Calculated properties

4Hc-TaSe2 was studied in vdW-DF3-opt2, where its average volume per atom equals 21.7 Å3/atom. Experimentally, it has a volume of 21.75 Å³/atom (diffraction).